[PBE] Cs3AgSn4 intermetallic (space group Pmmn, #59): E_form = -0.30 eV per atom
[r2SCAN] Hf2Ni8Be9 intermetallic (space group R-3m, #166): E_form = -0.36 eV per atom
[r2SCAN+D4] C6H4O4S2 (space group P1): E_form = -0.46 eV per atom
[r2SCAN] PuPtAs (space group P63/mmc): E_form = -1.21 eV per atom
[HSEsol] wurtz-kesterite Ag2ZnSiS4: E_form = -0.63 eV per atom
[r2SCAN] GdPtAl intermetallic (space group Pnma, #62): E_form = -1.18 eV per atom
[r2SCAN+rVV10] BaLa2Ni2O7 (barium lanthanum nickel oxide) (space group I4/mmm, #139): E_form = -2.62 eV per atom
[PBE] Cs4Au6S5 (cesium gold sulfide) (space group P31m, #157): E_form = -0.71 eV per atom
[r2SCAN] Cs2MnCrO4 (cesium manganese chromium oxide) (space group I-4, #82): E_form = -1.98 eV per atom
[r2SCAN+rVV10] Ba2Pb intermetallic (space group Pnma, #62): E_form = -0.75 eV per atom [measured: formation enthalpy -201 kJ/mol]
[r2SCAN] BaVS3 (space group C2/c): E_form = -1.53 eV per atom
[r2SCAN+rVV10] Na2C6O (space group P-3m1): E_form = -0.32 eV per atom
[r2SCAN] LaNiSn (space group Pnma): E_form = -0.65 eV per atom
[r2SCAN+U] BeMn2O4 (beryllium manganese oxide) (space group Pnma, #62): E_form = -2.28 eV per atom
[r2SCAN] CuFeGe2O6 (space group C2/c, #15): E_form = -1.49 eV per atom
[r2SCAN] NiBe3 intermetallic (space group I4/mmm, #139), no spin: E_form = -0.29 eV per atom
[PBEsol] PaPtTl intermetallic (space group F-43m, #216): E_form = -0.42 eV per atom
[r2SCAN+rVV10] CsTl2Bi3Te6 (space group P-3m1): E_form = -0.48 eV per atom
[r2SCAN+rVV10] lithium magnesium nitride (space group Pnma, #62): E_form = -0.81 eV per atom
[r2SCAN] cobalt monoboride (space group Cmcm, #63): E_form = -0.27 eV per atom
[r2SCAN] Hf3NiIr2Al3 intermetallic (space group P-62m, #189): E_form = -0.91 eV per atom
[r2SCAN] HfRh (space group Pm-3m): E_form = -0.88 eV per atom [measured: formation enthalpy -192 kJ/mol (give or take 0.023)]
[r2SCAN+rVV10] Hf4As3Te2 (space group R3m): E_form = -1.11 eV per atom
[PBE] lead monoselenide (space group I4_1/a, #88): E_form = -0.46 eV per atom [measured: PbSe (cubic, Fm-3m): formation enthalpy -103 kJ/mol, or -0.534 eV/atom]
[r2SCAN] strontium difluoride (space group P4_2/mnm, #136): E_form = -4.11 eV per atom [measured: SrF2 (Fm-3m): formation enthalpy -4.202 eV/atom (298 K)]
[r2SCAN] RaCaSn intermetallic (space group Pnma, #62): E_form = -0.74 eV per atom
[r2SCAN+D4] BiAu3Br6 (space group R-3): E_form = -0.38 eV per atom
[r2SCAN] kesterite CZGeS: E_form = -0.57 eV per atom
[r2SCAN+U] Na2CuFeF6 (space group Fm-3m): E_form = -2.41 eV per atom
[r2SCAN] YIr3B2 (space group P6/mmm): E_form = -0.76 eV per atom
[PBE] Li2BaGeSe4 (space group I-42m, #121): E_form = -1.17 eV per atom
[r2SCAN] NaBH4 (space group P42/nmc): E_form = -0.38 eV per atom [measured: NaBH4 (Fm-3m): formation enthalpy -188.6 kJ/mol (298 K)]